{"compound": "MgCdZn2Se2S2", "space_group": "C2", "method": "PBEsol", "average volume per atom [Å³ per atom]": 22.9}
{"compound": "Ca2AuO2Br", "space_group": "R-3m", "method": "SevenNet-0 (machine-learned potential)", "average volume per atom [Å³ per atom]": 20.7}
{"compound": "SrAg2Y", "space_group": "Fm-3m", "method": "TPSS", "average volume per atom [Å³ per atom]": 26.0}
{"compound": "ε-TiO", "method": "PBEsol", "average volume per atom [Å³ per atom]": 10.1, "lab value": "TiO (Fm-3m): volume 9.89 Å³/atom (diffraction)"}